HfScN (P3m1, no. 156) by r²SCAN → net spin moment 0.1 μB per atom
Pd9Ni2Fe (P4/mmm, no. 123) by r²SCAN → net spin moment 0.7 μB per atom
Cs4NpPu3Se8 (R-3m) by r2SCAN+rVV10 → net spin moment 0.0 μB per atom
Co2TiSi (Fm-3m) by r²SCAN → net spin moment 0.5 μB per atom [experiment: saturation moment per atom = 0.49 μB (L2_1 Heusler, 5 K, SQUID magnetometry)]
AmLiO2 (Pnma, no. 62) by r²SCAN → net spin moment 1.5 μB per atom
UYSr2O6 (P2_1/c, no. 14) by r2SCAN+U → net spin moment 0.1 μB per atom
CoNiCsCl6 (P312, no. 149) by r2SCAN+U+rVV10 → net spin moment 0.2 μB per atom
FeCs2I4 (P2_1/m, no. 11) by r2SCAN+U+rVV10 → net spin moment 0.0 μB per atom
VNaRbI6 (P312, no. 149) by r2SCAN+U+rVV10 → net spin moment 0.0 μB per atom
V2MgO4 (Pbcm, no. 57) by r2SCAN+U → net spin moment 0.0 μB per atom
V2SnO6 (P-31m, no. 162) by r²SCAN → net spin moment 0.2 μB per atom
HgCaF5 (C2/c, no. 15) by r²SCAN → net spin moment 0.0 μB per atom